Computed values

HSE06 gives K2Cd2Te3 in C2/c a theoretical direct band gap of 2.02 eV. In experiments on K2Cd2Te3 (P21/c), the band gap is 1.93 eV (optical).